RPBE predicts that WC-type VN (P-6m2) (remark: doubtful) has an average DOS within approximately ±0.2 eV of the Fermi level of 0.147 states/eV per atom.
HSE06@PBE gives InBN2 (No. 160) (at 1 GPa) a calculated E_gap of 1.90 eV.
MACE-MPA-0+D3(BJ) (machine-learned potential) gives Sc5InN6 (C2/m) an enthalpy of formation of -1.75 eV per atom.
DFT-PBE predicts that ordered Sn0.2Si0.3Ge0.5 (No. 160) (uniaxially strained by -4.5% along [1-100]) has a volume per atom of 24.5 Å3/atom.
LAK predicts that ZrSnO4 (No. 5) (under biaxial strain of +0.5% in the (001) plane) has an electron effective mass of 0.68 m_e.
In the lab, AgInS2 (chalcopyrite, I-42d) shows a density of 5 g/cm³ (X-ray). DFT (r2SCAN) predicts that AgInS2 (No. 115) has a mass density of 4.855 g/cm3 and a nearest-neighbor distance averaged over all atoms of 2.503 Å.
DFT-PBEsol predicts that one-dimensional long-period superstructure PdCu3 (No. 123) (at 4.5 GPa) has an average DOS within approximately ±0.4 eV of the Fermi level of 0.296 states/eV per atom.
DFT-PBEsol gives ordered Sn0.5Ge2.5N4 (No. 6) an electron effective mass of 0.22 m_e.
DFT-PBE gives LaScH6 (No. 166) (remark: doubtful) an average DOS within approximately ±0.2 eV of the Fermi level of 0.074 states/eV per atom.
DFT (r2SCAN) predicts that SnHfO4 (No. 113) (uniaxially strained by +3% along [110]) has a volume per atom of 12.6 Å3/atom.
EAM (force field) gives TiMoCo2Al4 (No. 25) (remark: without LO-TO splitting) a highest-frequency Γ mode without LO–TO splitting of 314 1/cm.
PET-OMat-S (machine-learned potential) predicts that Ag4CuNiSn2 (No. 115) has an enthalpy of formation of 0.00 eV per atom.
optB86b-vdW predicts that Ti3MoSi8 (C222) has a calculated E_gap of 0.00 eV.
DFT (r2SCAN) predicts that C14 HfFe2 (P63/mmc) (at 15 GPa) has an average DOS within approximately ±0.4 eV of the Fermi level of 0.515 states/eV per atom, a spin polarization near the Fermi level of -2.90 % and a largest local spin magnetic moment μ_spin of 2.233 μB.
DFT (r2SCAN) gives Sn6SSe3Te2 (No. 12) (under biaxial strain of -2.4% in the (001) plane) a lattice parameter a of 18.40 Å, a unit-cell edge length b of 4.215 Å, a c-axis lattice parameter of 8.767 Å, a mass density of 6.174 g/cm3, a nearest-neighbor distance averaged over all atoms of 2.959 Å and a minimum distance from Te to its nearest neighbors of 3.051 Å.
PET-OMat-S (machine-learned potential) predicts that Sn2Pb3Ge5 (No. 119) has a softest optical mode frequency at q = 0 (negative if unstable) of 31.84 1/cm.
PET-OMat-S+D3(BJ) (machine-learned potential) gives BeGa2O4 (No. 11) (+3.6% equibiaxial strain in (001), other strain components zero) a strain energy of 27.75 meV atom⁻¹ and an avg. in-plane stress (+ = tension) of 10.04 GPa.
Experiment gives Li2MnO2 (P-3m1) a volume of 9.38 Å³/atom (diffraction). PBEsol+U gives 1T-Li2MnO2 a volume per atom of 9.3 Å3/atom.
DFT-PBE predicts that GaBP2 (No. 115) (under biaxial strain of -2% in the (001) plane) has a volume per atom of 15.4 Å3/atom.
DFT-PBE gives Fe2Co3Pt3 (P-4m2) (+1.2% uniaxial strain along [001]) an average DOS within approximately ±0.2 eV of the Fermi level of 0.827 states/eV per atom, a spin polarization near the Fermi level of -57.76 %, a largest local spin magnetic moment μ_spin of 2.992 μB, a strain energy of 0.919 meV atom⁻¹ and an applied uniaxial stress (σ > 0 for tension) of 1.890 GPa.
DFT-PBE gives V3C2F (P-4m2) (+2.4% biaxial strain in the (001) plane) a strain perpendicular to the (001) plane of -1.746 %.
WC predicts that CuAuTe2 (No. 166) has a volume per atom of 21.8 Å3/atom.
DFT (LDA) gives Pt8Bi2Te (No. 123) an average DOS within approximately ±0.4 eV of the Fermi level of 0.432 states/eV per atom.
DFT-PBE predicts that ordered GaP0.5As0.5 (No. 5) (in the In2PAs lattice) (remark: without LO-TO splitting) has a highest-frequency Γ mode without LO–TO splitting of 258 1/cm.